Relaxed structures from a DFT study of Au on B's site in BN (F-43m)

They can include metastable forms and reference structures, such as a clean host or a free molecule. Learned potentials proposed many of the starting structures, and made any amorphous part.

A periodic cell (AuB139N140, charge -1, atomic moments summing to 0.8 μB), relaxed in r2SCAN with forces of up to 0.29 eV/Å left:
280
Lattice="0 -10.829 -7.2194 10.829 7.2194 0 7.2194 0 10.829" pbc="T T T"
N 2.752 -8.079 -6.308
N 1.092 -9.71 -6.073
N 9.737 -4.727 -6.076
B 3.627 -9.018 -5.399
B 1.815 -7.199 -5.404
B 5.417 -7.221 -5.41
B 7.204 -5.423 -5.401
B 8.989 -3.635 -5.368
B 10.849 -1.751 -5.36
N 2.755 -9.92 -4.458
N 0.905 -8.06 -4.455
N 4.522 -8.118 -4.502
N 2.72 -6.307 -4.51
N 6.311 -6.323 -4.503
N 4.522 -4.512 -4.518
N 8.075 -4.517 -4.461
N 6.32 -2.705 -4.516
N 9.922 -2.703 -4.493
B 1.812 -9.006 -3.588
B 3.615 -7.214 -3.607
B 7.217 -7.225 -3.601
B 1.811 -5.413 -3.614
B 5.415 -5.414 -3.607
B 9.013 -5.429 -3.586
B 3.621 -3.615 -3.619
B 7.201 -3.609 -3.593
B 10.824 -3.607 -3.604
B 9.021 -1.801 -3.605
B 10.829 0.03 -3.586
N 2.711 -8.108 -2.698
N 6.318 -8.123 -2.702
N 4.515 -6.315 -2.709
N 8.116 -6.325 -2.693
N 2.721 -4.522 -2.718
N 6.31 -4.509 -2.699
N 9.921 -4.515 -2.698
N 4.529 -2.716 -2.719
N 8.116 -2.704 -2.7
N 11.727 -2.701 -2.704
N 6.317 -0.903 -2.709
N 9.921 -0.892 -2.699
N 8.117 0.902 -2.708
N 11.732 0.923 -2.693
B 3.607 -9.016 -1.805
B 5.415 -7.212 -1.81
B 3.616 -5.416 -1.808
B 7.215 -5.41 -1.807
B 10.828 -5.417 -1.802
B 1.82 -3.631 -1.821
B 5.417 -3.615 -1.804
B 9.022 -3.607 -1.803
B 12.627 -3.606 -1.81
B 3.633 -1.823 -1.82
B 7.218 -1.803 -1.803
B 10.824 -1.797 -1.806
B 5.414 -0.003 -1.806
B 9.018 0.004 -1.802
B 12.632 0.013 -1.801
B 7.217 1.803 -1.805
B 10.828 1.815 -1.8
N 1.126 -1.155 -1.145
N 4.504 -8.107 -0.915
N 8.125 -8.123 -0.906
N 2.705 -6.308 -0.904
N 6.32 -6.301 -0.918
N 9.926 -6.32 -0.901
N 4.526 -4.523 -0.904
N 8.121 -4.51 -0.903
N 11.729 -4.511 -0.903
N 2.767 -2.766 -0.911
N 6.317 -2.708 -0.902
N 9.925 -2.703 -0.902
N 13.518 -2.702 -0.92
N 4.517 -0.909 -0.905
N 8.118 -0.9 -0.899
N 11.724 -0.893 -0.905
N 6.315 0.899 -0.901
N 9.921 0.906 -0.9
N 8.116 2.701 -0.902
N 11.732 2.708 -0.902
N 9.929 4.498 -0.901
B 5.403 -9.006 -0.024
B 3.603 -7.207 -0.006
B 7.218 -7.195 -0.027
B 5.418 -5.412 -0.008
B 9.026 -5.413 -0.001
B 12.633 -5.416 -0.001
B 3.631 -3.631 -0.005
B 7.219 -3.609 0
B 10.829 -3.607 -0.003
B 14.416 -3.603 -0.026
B 1.841 -1.854 -0.042
B 5.414 -1.808 0.001
B 9.022 -1.803 0
B 12.625 -1.797 -0.01
B 3.605 -0.007 0.002
B 7.216 -0.001 0.003
B 10.823 0.006 -0.001
B 5.408 1.798 0.002
B 9.019 1.805 0.003
B 12.631 1.812 0
B 7.201 3.59 0.004
B 10.828 3.609 0.004
B 8.993 5.374 0.033
N 6.311 -8.056 0.837
N 15.285 -2.695 0.841
N 4.503 -6.299 0.892
N 8.125 -6.309 0.896
N 11.731 -6.319 0.9
N 2.707 -4.513 0.903
N 6.318 -4.511 0.9
N 9.929 -4.509 0.9
N 13.531 -4.511 0.896
N 4.518 -2.712 0.905
N 8.122 -2.707 0.902
N 11.73 -2.703 0.897
N 2.712 -0.903 0.901
N 6.316 -0.904 0.906
N 9.924 -0.9 0.902
N 13.519 -0.888 0.889
N 4.513 0.899 0.908
N 8.117 0.9 0.907
N 11.723 0.908 0.9
N 6.305 2.693 0.906
N 9.919 2.701 0.909
N 8.079 4.467 0.914
N 11.729 4.497 0.905
B 7.18 -8.973 1.747
B 5.4 -7.194 1.786
B 9.024 -7.22 1.804
B 7.221 -5.413 1.801
B 10.832 -5.414 1.801
B 5.415 -3.61 1.805
B 9.026 -3.61 1.803
B 12.636 -3.607 1.799
B 16.207 -3.562 1.752
B 3.606 -1.805 1.804
B 7.219 -1.807 1.806
B 10.829 -1.802 1.802
B 14.417 -1.785 1.786
B 5.412 -0.004 1.81
B 9.022 -0.001 1.807
B 12.625 0.011 1.8
B 7.212 1.796 1.811
B 10.824 1.807 1.808
B 14.43 1.813 1.802
B 9.013 3.587 1.823
B 12.629 3.609 1.804
B 1.838 0.027 1.856
B 10.806 5.364 1.862
N 6.092 -9.676 2.463
N 8.119 -8.111 2.705
N 6.314 -6.309 2.7
N 9.934 -6.313 2.703
N 4.509 -4.51 2.705
N 8.125 -4.512 2.704
N 11.736 -4.511 2.701
N 15.34 -4.505 2.709
N 6.32 -2.71 2.708
N 9.929 -2.707 2.703
N 13.533 -2.701 2.698
N 4.516 -0.906 2.714
N 8.122 -0.905 2.708
N 11.73 -0.899 2.703
N 15.283 -0.839 2.693
N 6.315 0.896 2.713
N 9.924 0.899 2.71
N 13.517 0.921 2.704
N 8.113 2.692 2.719
N 11.725 2.705 2.715
N 13.533 4.511 2.709
N 11.729 6.315 2.73
N 9.919 4.455 2.768
B 9.056 -8.985 3.643
B 7.218 -7.217 3.604
B 10.849 -7.203 3.611
B 5.412 -5.412 3.606
B 9.029 -5.417 3.604
B 12.643 -5.41 3.608
B 7.222 -3.613 3.607
B 10.836 -3.611 3.602
B 14.445 -3.604 3.606
B 5.415 -1.809 3.61
B 9.027 -1.808 3.608
B 12.639 -1.801 3.603
B 16.206 -1.754 3.563
B 3.629 0.002 3.634
B 7.219 -0.006 3.614
B 10.83 -0.001 3.609
B 14.416 0.027 3.598
B 5.419 1.804 3.619
B 9.022 1.795 3.619
B 12.626 1.81 3.607
B 10.822 3.585 3.637
B 14.435 3.61 3.608
B 12.632 5.414 3.617
N 8.126 -6.315 4.506
N 11.748 -6.307 4.512
N 6.317 -4.513 4.507
N 9.935 -4.515 4.503
N 13.54 -4.511 4.511
N 4.51 -2.711 4.51
N 8.126 -2.713 4.507
N 11.738 -2.709 4.502
N 15.337 -2.706 4.505
N 6.318 -0.908 4.513
N 9.931 -0.907 4.508
N 13.536 -0.895 4.504
N 17.145 -0.882 4.509
N 4.524 0.904 4.528
N 8.121 0.894 4.515
N 11.732 0.901 4.511
N 15.334 0.913 4.51
N 9.926 2.688 4.53
N 13.533 2.708 4.513
N 11.731 4.505 4.523
N 13.538 6.315 4.52
B 7.221 -5.421 5.405
B 10.84 -5.411 5.411
B 5.413 -3.612 5.411
B 9.032 -3.62 5.402
B 12.642 -3.608 5.409
B 7.222 -1.812 5.412
B 10.84 -1.81 5.403
B 14.444 -1.804 5.404
B 5.42 0 5.421
B 9.028 -0.007 5.415
B 12.641 -0.003 5.405
B 16.242 0.006 5.409
B 7.221 1.802 5.418
B 10.828 1.794 5.421
B 14.437 1.808 5.414
B 9.024 3.6 5.421
B 12.634 3.608 5.418
B 14.438 5.412 5.415
N 8.126 -4.531 6.294
N 6.316 -2.716 6.306
N 9.941 -2.72 6.296
N 8.128 -0.912 6.307
N 11.75 -0.906 6.297
N 15.34 -0.9 6.315
N 6.318 0.904 6.314
N 9.934 0.893 6.314
N 13.536 0.903 6.314
N 17.142 0.911 6.318
N 11.732 2.703 6.319
N 15.338 2.709 6.316
N 13.536 4.51 6.319
N 15.337 6.315 6.31
B 7.224 -3.639 7.189
B 9.04 -1.826 7.192
B 12.643 -1.807 7.209
B 7.223 -0.004 7.216
B 10.854 -0.012 7.196
B 14.438 0 7.216
B 9.024 1.795 7.218
B 12.635 1.803 7.22
B 16.239 1.806 7.218
B 10.828 3.605 7.221
B 14.44 3.611 7.221
B 16.246 5.416 7.215
N 8.13 -2.774 8.054
N 6.32 -0.903 8.102
N 9.985 -0.918 8.064
N 8.122 0.897 8.105
N 11.737 0.899 8.118
N 9.927 2.703 8.121
N 13.537 2.706 8.121
N 17.143 2.702 8.117
N 15.342 4.513 8.121
B 7.259 -1.86 8.966
B 9.062 -0.052 8.974
B 10.826 1.797 9.026
B 12.635 3.608 9.022
B 16.244 3.609 9.025
B 14.443 5.419 9.024
N 9.929 0.892 9.931
N 11.735 2.706 9.925
N 13.535 4.51 9.925
Au 7.219 0 10.811

A periodic cell (AuB139N140, charge +1, atomic moments summing to 2.5 μB), relaxed in r2SCAN with forces of up to 0.18 eV/Å left:
280
Lattice="0 -10.829 -7.2194 10.829 7.2194 0 7.2194 0 10.829" pbc="T T T"
N 2.755 -8.076 -6.309
N 1.118 -9.711 -6.1
N 9.71 -4.727 -6.101
B 3.636 -9.014 -5.4
B 1.819 -7.194 -5.404
B 5.416 -7.221 -5.411
B 7.194 -5.427 -5.401
B 8.961 -3.622 -5.352
B 10.843 -1.74 -5.352
N 2.752 -9.919 -4.464
N 0.91 -8.074 -4.466
N 4.522 -8.119 -4.503
N 2.716 -6.307 -4.509
N 6.31 -6.322 -4.503
N 4.517 -4.51 -4.514
N 8.078 -4.52 -4.467
N 6.318 -2.705 -4.512
N 9.927 -2.707 -4.506
B 1.815 -9.01 -3.583
B 3.613 -7.216 -3.606
B 7.217 -7.225 -3.601
B 1.808 -5.414 -3.611
B 5.411 -5.414 -3.605
B 9.011 -5.427 -3.581
B 3.618 -3.612 -3.615
B 7.198 -3.607 -3.587
B 10.826 -3.609 -3.599
B 9.018 -1.798 -3.601
B 10.826 0.026 -3.585
N 2.71 -8.113 -2.697
N 6.319 -8.124 -2.702
N 4.512 -6.317 -2.707
N 8.117 -6.323 -2.694
N 2.716 -4.519 -2.713
N 6.308 -4.509 -2.698
N 9.922 -4.514 -2.702
N 4.525 -2.712 -2.713
N 8.118 -2.704 -2.702
N 11.729 -2.703 -2.707
N 6.318 -0.902 -2.708
N 9.923 -0.896 -2.703
N 8.119 0.901 -2.708
N 11.731 0.917 -2.695
B 3.608 -9.021 -1.804
B 5.415 -7.214 -1.808
B 3.614 -5.418 -1.804
B 7.216 -5.409 -1.802
B 10.829 -5.417 -1.8
B 1.818 -3.635 -1.817
B 5.417 -3.612 -1.799
B 9.021 -3.606 -1.8
B 12.627 -3.61 -1.807
B 3.638 -1.818 -1.818
B 7.219 -1.802 -1.8
B 10.824 -1.8 -1.802
B 5.419 -0.001 -1.807
B 9.019 0.002 -1.8
B 12.631 0.008 -1.798
B 7.217 1.801 -1.806
B 10.825 1.809 -1.8
N 1.118 -1.12 -1.118
N 4.506 -8.113 -0.91
N 8.124 -8.122 -0.901
N 2.705 -6.311 -0.901
N 6.319 -6.308 -0.911
N 9.926 -6.318 -0.901
N 4.521 -4.521 -0.9
N 8.123 -4.51 -0.901
N 11.729 -4.512 -0.903
N 2.752 -2.752 -0.91
N 6.318 -2.707 -0.9
N 9.925 -2.705 -0.902
N 13.522 -2.705 -0.915
N 4.517 -0.906 -0.904
N 8.12 -0.901 -0.899
N 11.726 -0.897 -0.903
N 6.315 0.9 -0.902
N 9.922 0.906 -0.9
N 8.116 2.703 -0.903
N 11.732 2.709 -0.901
N 9.927 4.506 -0.9
B 5.402 -9.011 -0.026
B 3.604 -7.211 -0.002
B 7.222 -7.197 -0.021
B 5.42 -5.412 -0.003
B 9.027 -5.41 0
B 12.63 -5.417 -0.002
B 3.632 -3.631 0.004
B 7.221 -3.608 0.002
B 10.827 -3.608 -0.001
B 14.413 -3.61 -0.025
B 1.867 -1.868 -0.012
B 5.419 -1.807 0.003
B 9.023 -1.803 0.002
B 12.623 -1.801 -0.006
Au 0.001 -0.001 0
B 3.62 -0.003 0
B 7.218 -0.002 0.002
B 10.823 0.003 0.001
B 5.412 1.798 0
B 9.018 1.801 0.002
B 12.632 1.805 0.004
B 7.194 3.584 0
B 10.826 3.6 0.003
B 8.96 5.351 0.015
N 6.308 -8.076 0.858
N 4.506 -6.304 0.898
N 8.125 -6.312 0.899
N 11.73 -6.318 0.901
N 2.707 -4.512 0.905
N 6.319 -4.511 0.904
N 9.928 -4.509 0.901
N 13.531 -4.513 0.897
N 4.517 -2.711 0.906
N 8.122 -2.707 0.903
N 11.729 -2.705 0.899
N 15.294 -2.698 0.855
N 2.713 -0.902 0.903
N 6.317 -0.904 0.905
N 9.925 -0.901 0.903
N 13.523 -0.893 0.895
N 4.512 0.9 0.907
N 8.118 0.9 0.905
N 11.725 0.906 0.903
N 6.304 2.693 0.905
N 9.92 2.705 0.908
N 8.075 4.465 0.912
N 11.727 4.508 0.903
B 7.206 -8.961 1.742
B 16.18 -3.595 1.74
B 5.402 -7.191 1.792
B 9.031 -7.211 1.799
B 7.223 -5.41 1.802
B 10.83 -5.411 1.8
B 5.419 -3.61 1.808
B 9.025 -3.608 1.804
B 12.63 -3.608 1.799
B 3.618 -1.811 1.812
B 7.221 -1.806 1.806
B 10.827 -1.804 1.804
B 14.41 -1.789 1.789
B 5.418 -0.005 1.81
B 9.023 -0.002 1.806
B 12.624 0.007 1.803
B 7.214 1.794 1.809
B 10.825 1.802 1.809
B 14.433 1.811 1.807
B 9.008 3.582 1.821
B 12.635 3.603 1.812
B 1.867 0.013 1.87
B 10.813 5.352 1.87
N 6.1 -9.71 2.49
N 8.121 -8.117 2.708
N 6.315 -6.312 2.704
N 9.932 -6.313 2.704
N 4.511 -4.51 2.708
N 8.124 -4.512 2.706
N 11.734 -4.511 2.703
N 15.335 -4.51 2.708
N 6.32 -2.709 2.709
N 9.927 -2.707 2.706
N 13.533 -2.703 2.701
N 4.516 -0.906 2.714
N 8.122 -0.904 2.709
N 11.729 -0.9 2.705
N 15.295 -0.855 2.696
N 6.316 0.897 2.713
N 9.924 0.9 2.71
N 13.522 0.916 2.707
N 8.114 2.693 2.717
N 11.727 2.707 2.712
N 13.535 4.512 2.71
N 11.728 6.319 2.715
N 9.916 4.466 2.755
B 9.089 -8.962 3.624
B 7.22 -7.209 3.607
B 10.855 -7.195 3.607
B 5.412 -5.41 3.609
B 9.029 -5.412 3.605
B 12.638 -5.409 3.606
B 7.221 -3.611 3.608
B 10.832 -3.609 3.604
B 14.43 -3.607 3.607
B 5.419 -1.81 3.612
B 9.025 -1.806 3.608
B 12.631 -1.801 3.606
B 16.18 -1.74 3.594
B 3.634 -0.003 3.636
B 7.22 -0.006 3.613
B 10.829 0 3.61
B 14.415 0.028 3.608
B 5.421 1.802 3.618
B 9.023 1.795 3.618
B 12.628 1.81 3.612
B 10.827 3.586 3.637
B 14.439 3.608 3.613
B 12.637 5.409 3.62
N 8.126 -6.317 4.509
N 11.746 -6.305 4.512
N 6.317 -4.514 4.51
N 9.931 -4.513 4.507
N 13.539 -4.511 4.513
N 4.511 -2.71 4.512
N 8.124 -2.711 4.51
N 11.735 -2.708 4.506
N 15.337 -2.707 4.508
N 6.318 -0.907 4.516
N 9.929 -0.905 4.511
N 13.536 -0.898 4.507
N 17.147 -0.896 4.509
N 4.524 0.902 4.527
N 8.121 0.896 4.517
N 11.732 0.903 4.513
N 15.337 0.909 4.513
N 9.926 2.693 4.526
N 13.535 2.709 4.514
N 11.732 4.508 4.519
N 13.538 6.314 4.516
B 7.219 -5.418 5.408
B 10.837 -5.408 5.412
B 5.413 -3.612 5.411
B 9.028 -3.616 5.404
B 12.635 -3.606 5.413
B 7.221 -1.811 5.411
B 10.837 -1.807 5.405
B 14.433 -1.798 5.416
B 5.419 -0.004 5.419
B 9.028 -0.004 5.412
B 12.639 0.002 5.409
B 16.238 0.01 5.418
B 7.223 1.803 5.415
B 10.831 1.799 5.42
B 14.438 1.809 5.416
B 9.026 3.604 5.421
B 12.635 3.608 5.42
B 14.438 5.409 5.415
N 8.124 -4.525 6.303
N 6.316 -2.713 6.312
N 9.936 -2.715 6.303
N 8.126 -0.909 6.315
N 11.745 -0.903 6.303
N 15.341 -0.901 6.316
N 6.318 0.903 6.319
N 9.931 0.898 6.318
N 13.538 0.904 6.316
N 17.143 0.906 6.319
N 11.733 2.705 6.319
N 15.34 2.709 6.318
N 13.536 4.511 6.319
N 15.338 6.313 6.315
B 7.219 -3.635 7.194
B 9.04 -1.821 7.191
B 12.64 -1.803 7.213
B 7.222 -0.003 7.21
B 10.856 -0.002 7.196
B 14.437 0.002 7.219
B 9.031 1.806 7.213
B 12.638 1.806 7.219
B 16.238 1.805 7.219
B 10.831 3.61 7.218
B 14.437 3.608 7.218
B 16.239 5.408 7.211
N 8.131 -2.755 8.075
N 6.319 -0.902 8.116
N 9.974 -0.914 8.076
N 8.121 0.898 8.118
N 11.738 0.903 8.118
N 9.928 2.706 8.122
N 13.538 2.707 8.122
N 17.142 2.705 8.119
N 15.34 4.511 8.121
B 7.234 -1.87 8.961
B 9.089 -0.017 8.962
B 10.839 1.808 9.019
B 12.634 3.609 9.019
B 16.237 3.601 9.02
B 14.43 5.41 9.017
N 9.933 0.899 9.929
N 11.735 2.709 9.924
N 13.534 4.509 9.923

A periodic cell (AuB63N64, charge +2, net moment 2 μB), relaxed in HSE06 with forces of up to 0.11 eV/Å left:
128
Lattice="-7.2194 0 7.2194 0 7.2194 7.2194 -7.2194 7.2194 0" pbc="T T T"
B -3.61 3.609 0.005
B -3.617 1.812 1.812
B -5.407 3.601 1.812
B -1.813 3.617 1.812
B -3.602 5.406 1.812
B -1.864 0.01 1.87
B -0.01 1.867 1.871
B -7.209 5.351 1.871
B -5.355 7.208 1.87
N -2.708 2.708 2.708
N -4.511 4.51 2.708
N -6.317 6.316 2.719
N -8.122 8.122 2.719
B -3.61 0.011 3.611
B -5.409 1.81 3.602
B -1.815 1.814 3.624
B -7.209 3.609 3.611
B -3.61 3.609 3.611
B -0.01 3.609 3.611
B -9.027 5.411 3.63
B -5.405 5.404 3.624
B -1.811 5.408 3.602
B -7.219 7.219 3.629
B -3.61 7.207 3.611
B -5.412 9.027 3.63
N -4.512 2.707 4.511
N -6.314 4.51 4.515
N -2.707 4.512 4.511
N -8.122 6.316 4.516
N -4.51 6.314 4.515
N -9.928 8.124 4.515
N -6.316 8.121 4.516
N -8.125 9.927 4.515
B -3.605 1.811 5.41
B -9.03 3.627 5.412
B -5.408 3.614 5.41
B -1.811 3.604 5.41
B -10.811 5.408 5.413
B -7.217 5.416 5.42
B -3.614 5.407 5.41
B -9.023 7.221 5.42
B -5.416 7.216 5.42
B -7.222 9.022 5.42
B -3.627 9.03 5.413
B -5.409 10.81 5.412
N -6.323 2.706 6.318
N -8.122 4.513 6.316
N -4.511 4.511 6.315
N -9.926 6.316 6.316
N -6.316 6.316 6.317
N -2.705 6.323 6.318
N -11.733 8.115 6.318
N -8.122 8.121 6.317
N -4.513 8.122 6.316
N -9.927 9.926 6.315
N -6.316 9.924 6.317
N -8.115 11.731 6.318
B -5.368 1.852 7.208
B -7.222 3.621 7.222
B -3.61 3.609 7.202
B -9.023 5.416 7.224
B -5.417 5.417 7.219
B -1.851 5.367 7.208
B -10.818 7.216 7.222
B -7.219 7.219 7.221
B -3.621 7.221 7.222
B -9.021 9.021 7.22
B -5.416 9.022 7.224
B -7.217 10.816 7.222
N -8.121 2.71 8.118
N -9.927 4.512 8.123
N -6.317 4.513 8.121
N -11.73 6.317 8.118
N -8.122 6.316 8.121
N -4.513 6.317 8.121
N -9.926 8.121 8.121
N -6.317 8.121 8.121
N -2.709 8.121 8.118
N -11.711 9.947 8.136
N -8.121 9.925 8.121
N -4.512 9.926 8.123
N -9.947 11.71 8.136
N -6.317 11.727 8.118
N -13.36 8.3 8.333
N -8.297 13.358 8.333
B -5.416 3.628 9.032
B -7.223 5.417 9.023
B -3.628 5.416 9.031
B -9.022 7.215 9.022
B -5.417 7.222 9.022
B -10.81 9.022 9.031
B -7.216 9.021 9.022
B -9.022 10.809 9.031
N -8.125 4.512 9.925
N -9.927 6.314 9.925
N -6.317 6.316 9.922
N -8.122 8.121 9.922
N -4.512 8.124 9.925
N -9.927 9.926 9.924
N -6.314 9.926 9.925
N -11.731 11.731 9.923
N -11.704 8.126 9.954
N -13.532 9.954 9.955
N -8.126 11.703 9.955
N -9.954 13.531 9.954
B -5.411 5.41 10.809
B -7.219 7.219 10.814
B -9.028 9.028 10.809
B -10.829 10.829 10.829
N -8.119 6.318 11.723
N -9.957 8.129 11.698
N -6.319 8.119 11.723
N -11.732 9.925 11.729
N -8.129 9.958 11.697
N -13.529 11.699 11.697
N -9.926 11.732 11.729
N -11.701 13.528 11.698
B -7.214 5.353 12.565
B -9.083 7.223 12.566
B -5.356 7.214 12.566
B -7.225 9.085 12.565
N -8.329 8.332 13.324
N -13.328 13.324 13.324
N -9.958 9.958 13.531
N -11.7 11.699 13.531
Au -7.219 7.219 14.434
B -9.087 9.088 14.428
B -12.571 12.569 14.428

A periodic cell (AuB63N64, charge +1, net moment 3 μB), relaxed in HSE06 with forces of up to 0.10 eV/Å left:
128
Lattice="-7.2194 0 7.2194 0 7.2194 7.2194 -7.2194 7.2194 0" pbc="T T T"
B -3.609 3.61 0.003
Au -7.217 7.218 0.016
B -3.614 1.809 1.809
B -5.41 3.605 1.809
B -1.807 3.615 1.809
B -3.603 5.41 1.809
N -2.706 2.708 2.707
N -4.511 4.512 2.707
N -6.319 6.319 2.711
N -8.118 8.119 2.711
B -3.609 0.005 3.612
B -5.41 1.809 3.605
B -1.808 1.809 3.616
B -7.214 3.609 3.612
B -3.609 3.61 3.611
B -0.003 3.611 3.612
B -9.028 5.41 3.628
B -5.409 5.41 3.616
B -1.808 5.411 3.605
B -7.218 7.219 3.619
B -3.608 7.214 3.612
B -5.409 9.029 3.628
N -4.511 2.708 4.511
N -6.314 4.513 4.512
N -2.707 4.512 4.511
N -8.121 6.317 4.514
N -4.511 6.315 4.512
N -9.925 8.124 4.512
N -6.315 8.122 4.514
N -8.123 9.926 4.512
B -3.603 1.809 5.412
B -9.028 3.625 5.413
B -5.41 3.615 5.412
B -1.807 3.604 5.412
B -10.813 5.41 5.413
B -7.216 5.416 5.418
B -3.614 5.411 5.412
B -9.022 7.222 5.418
B -5.415 7.217 5.418
B -7.22 9.023 5.418
B -3.624 9.029 5.413
B -5.409 10.814 5.413
N -6.318 2.711 6.318
N -8.121 4.514 6.316
N -4.512 4.513 6.314
N -9.923 6.317 6.316
N -6.316 6.317 6.317
N -2.71 6.319 6.318
N -11.726 8.12 6.318
N -8.121 8.122 6.317
N -4.513 8.122 6.316
N -9.925 9.926 6.314
N -6.316 9.924 6.316
N -8.118 11.728 6.318
B -7.218 3.618 7.221
B -3.609 3.61 7.214
B -9.021 5.416 7.223
B -5.415 5.416 7.219
B -10.819 7.22 7.221
B -7.218 7.219 7.221
B -3.617 7.219 7.221
B -9.022 9.023 7.219
B -5.415 9.023 7.223
B -12.577 9.08 7.228
B -7.219 10.821 7.221
B -9.079 12.578 7.228
N -8.118 2.711 8.118
N -9.925 4.513 8.123
N -6.315 4.514 8.122
N -11.726 6.32 8.118
N -8.12 6.317 8.121
N -4.513 6.316 8.122
N -9.923 8.122 8.122
N -6.316 8.121 8.121
N -2.71 8.119 8.118
N -8.121 9.924 8.122
N -4.512 9.926 8.123
N -11.698 9.959 8.127
N -9.958 11.699 8.127
N -6.319 11.728 8.118
N -13.325 8.332 8.329
N -8.331 13.326 8.329
B -5.409 3.627 9.031
B -7.22 5.416 9.024
B -3.625 5.41 9.031
B -9.021 7.217 9.024
B -5.415 7.221 9.024
B -10.811 9.028 9.031
B -7.216 9.023 9.024
B -9.027 10.812 9.031
B -12.575 7.23 9.082
B -14.426 9.082 9.082
B -7.23 12.576 9.082
B -9.08 14.428 9.082
N -8.123 4.513 9.925
N -9.925 6.315 9.925
N -6.316 6.317 9.924
N -8.121 8.122 9.924
N -4.511 8.124 9.925
N -9.925 9.926 9.927
N -6.314 9.926 9.925
N -11.731 11.732 9.927
N -11.697 8.126 9.959
N -13.531 9.959 9.959
N -8.125 11.699 9.959
N -9.958 13.532 9.959
B -5.41 5.41 10.815
B -7.218 7.219 10.822
B -9.027 9.029 10.815
B -10.828 10.829 10.832
N -8.119 6.319 11.726
N -9.955 8.126 11.701
N -6.318 8.12 11.726
N -11.73 9.927 11.733
N -8.125 9.957 11.701
N -13.531 11.702 11.701
N -9.926 11.731 11.733
N -11.7 13.532 11.701
B -9.077 7.229 12.579
B -7.229 9.079 12.579
B -14.427 12.58 12.579
B -12.579 14.429 12.58
N -8.322 8.323 13.331
N -13.334 13.336 13.332
N -9.956 9.957 13.534
N -11.7 11.701 13.534
B -9.079 9.08 14.425
B -12.577 12.578 14.425

A periodic cell (AuB63N64, net moment 2 μB), relaxed in HSE06:
128
Lattice="-7.2194 0 7.2194 0 7.2194 7.2194 -7.2194 7.2194 0" pbc="T T T"
B -3.61 3.609 0.001
B -3.616 1.805 1.811
B -5.413 3.602 1.811
B -1.806 3.617 1.811
B -3.603 5.413 1.811
N -2.708 2.708 2.71
N -4.511 4.51 2.71
N -6.319 6.318 2.707
N -8.12 8.119 2.707
B -5.417 1.801 3.617
B -7.221 3.612 3.608
B -3.61 3.609 3.614
B -9.027 5.41 3.618
B -5.413 5.413 3.613
B -1.802 5.417 3.617
B -10.826 7.217 3.608
B -7.219 7.219 3.611
B -3.612 7.22 3.608
B -9.025 9.025 3.613
B -5.411 9.027 3.619
B -7.218 10.826 3.608
N -4.514 2.706 4.516
N -6.316 4.514 4.512
N -2.706 4.513 4.516
N -8.122 6.316 4.511
N -4.514 6.316 4.512
N -9.925 8.121 4.512
N -6.317 8.121 4.511
N -8.122 9.924 4.512
B -9.035 3.625 5.411
B -5.416 3.613 5.416
B -10.813 5.402 5.411
B -7.219 5.415 5.416
B -3.612 5.415 5.416
B -9.023 7.219 5.416
B -5.416 7.219 5.416
B -10.826 9.022 5.415
B -7.22 9.022 5.416
B -3.626 9.035 5.411
B -9.023 10.825 5.416
B -5.403 10.812 5.411
N -6.324 2.715 6.32
N -8.124 4.516 6.315
N -4.514 4.514 6.315
N -9.922 6.314 6.315
N -6.318 6.318 6.317
N -2.714 6.324 6.32
N -11.724 8.114 6.32
N -8.121 8.12 6.317
N -4.516 8.123 6.316
N -9.925 9.924 6.315
N -6.315 9.921 6.316
N -8.115 11.722 6.32
B -7.223 3.617 7.223
B -3.61 3.609 7.216
B -9.024 5.415 7.224
B -5.416 5.416 7.221
B -10.822 7.215 7.223
B -7.219 7.219 7.222
B -3.616 7.223 7.224
B -9.023 9.021 7.221
B -5.415 9.023 7.224
B -12.591 9.068 7.233
B -7.215 10.82 7.224
B -9.067 12.589 7.234
N -8.125 2.721 8.121
N -9.924 4.514 8.127
N -6.317 4.516 8.123
N -11.719 6.313 8.121
N -8.121 6.317 8.123
N -4.516 6.317 8.123
N -9.923 8.121 8.123
N -6.318 8.12 8.123
N -2.72 8.124 8.121
N -8.121 9.921 8.123
N -4.514 9.923 8.127
N -11.703 9.955 8.123
N -9.955 11.702 8.123
N -6.314 11.716 8.122
N -13.351 8.31 8.312
N -8.306 13.346 8.312
B -5.412 3.621 9.028
B -7.221 5.416 9.029
B -3.622 5.411 9.028
B -9.022 7.218 9.028
B -5.416 7.22 9.029
B -10.817 9.027 9.028
B -7.218 9.021 9.029
B -9.027 10.816 9.028
B -12.591 7.23 9.062
B -14.427 9.069 9.063
B -7.231 12.588 9.063
B -9.067 14.427 9.062
N -8.122 4.515 9.93
N -9.923 6.316 9.93
N -6.316 6.316 9.927
N -11.705 8.123 9.95
N -8.122 8.122 9.927
N -4.515 8.122 9.93
N -9.927 9.927 9.922
N -6.316 9.922 9.93
N -11.73 11.73 9.922
N -13.535 9.954 9.951
N -8.123 11.703 9.951
N -9.953 13.534 9.95
B -7.219 7.219 10.835
B -9.031 9.031 10.816
B -10.829 10.828 10.827
B -12.626 12.625 10.816
N -8.114 6.324 11.738
N -9.965 8.129 11.694
N -6.324 8.114 11.738
N -11.733 9.925 11.725
N -8.129 9.966 11.693
N -13.529 11.691 11.693
N -9.925 11.732 11.725
N -11.693 13.528 11.694
B -9.079 7.261 12.597
B -7.261 9.082 12.596
B -14.397 12.575 12.597
B -12.579 14.397 12.598
N -8.372 8.376 13.35
N -13.286 13.281 13.35
N -9.975 9.975 13.535
N -11.683 11.682 13.535
Au -7.22 7.219 14.35
B -9.09 9.091 14.418
B -12.568 12.566 14.419
